Simulation summary

According to DFT-PBEsol, LuN (Fm-3m) (+0.8% biaxial strain in the (001) plane) has a volume of 13 Å³/atom. When unstrained LuN (Fm-3m) is measured, the volume is 13.53 Å³/atom (diffraction).

According to DFT-PBEsol, CsCuI3 (C2221) has a volume of 36 Å³/atom.

According to PET-OMAD-S (machine-learned potential), Pb2MgS2Se (P3m1) has a volume of 24 Å³/atom.

At the DFT-PBE level, Sr2GaTaO6 (I4/m) (-3% uniaxial strain along [001]) shows a volume of 13 Å³/atom. In experiments on unstrained Sr2GaTaO6 (I4/m), the volume is 12.27 Å³/atom (298 K, diffraction).

According to DFT-PBE, PdHgPb4 (I422) (+1% uniaxial strain along [001]) has a volume of 27 Å³/atom.

At the r²SCAN+D3(BJ) level, W4S3Se5 (Cm) (Cm order with 40% unlike pairs) shows a volume of 20 Å³/atom.

At the r²SCAN+rVV10 level, ScB3N4 (Imm2) (P = 3 GPa) shows a volume of 10 Å³/atom.

At the PBE+U level, CuGaOTe (P3m1) shows a volume of 19 Å³/atom.

At the r²SCAN+D4 level, silver antimony diselenide (P4/mmm) shows a volume of 23 Å³/atom.

At the PET-OMat-S (machine-learned potential) level, manganese monoarsenide (P63/mmc) (initial space group P63/mmc) shows a volume of 16 Å³/atom. Experiment gives MnAs (Pnma) a volume of 16.73 Å³/atom (diffraction).

At the PET-OMat-S (machine-learned potential) level, Ba3Mg2Bi3 (P-4m2) (P = 3 GPa) shows a volume of 36 Å³/atom.

At the DFT-PBE level, In2AlSb3 (P3m1) shows a volume of 34 Å³/atom.

According to MACE-MPA-0 (machine-learned potential), Al4P2BiSb (Pmm2) (uniaxial strain ε = +1.2% along [010]) has a volume of 26 Å³/atom.

According to PET-MAD-S 1.6 (machine-learned potential), CsRbSnF6 (P3m1) (under biaxial strain of -1% in the (10-10) plane) has a volume of 18 Å³/atom.

At the PET-OMat-S (machine-learned potential) level, hafnium dioxide (Pca21) shows a volume of 11 Å³/atom. In experiments on HfO2 (P21/c), the volume is 11.53 Å³/atom (diffraction).

At the DFT (LDA) level, cubic SrHfO3 (Pm-3m) shows a volume of 13 Å³/atom.

At the DFT-PBEsol level, BiSbSe3 (R3m) (P = 8 GPa) shows a volume of 23 Å³/atom.

At the PET-MAD-S 1.6 (machine-learned potential) level, bismuth orthosilicate (I-43d) (uniaxial strain ε = +1.6% along [001]) shows a volume of 15 Å³/atom. Experimentally, unstrained Bi4Si3O12 (I-43d) has a volume of 14.38 Å³/atom (diffraction).

According to PET-OMAD-S (machine-learned potential), TaNbAsP (Imm2) has a volume of 16 Å³/atom.

At the PBE+D3(BJ) level, GaAlO3 (R-3c) shows a volume of 9 Å³/atom.

According to DFT-PBEsol, Au3Ag3Sn2 (P-6m2) has a volume of 18 Å³/atom.

According to MACE-MPA-0 (machine-learned potential), Y3TiO6 (P-62m) (under biaxial strain of +2% in the (0001) plane) has a volume of 18 Å³/atom.

At the DFT (LDA) level, carbon (Fmmm) shows a volume of 9 Å³/atom. Experiment gives it a volume of 8.74 Å³/atom (diffraction).

According to DFT-PBEsol, TaCo2 (Fd-3m) has a volume of 12 Å³/atom. In the lab, it shows a volume of 12.59 Å³/atom (diffraction).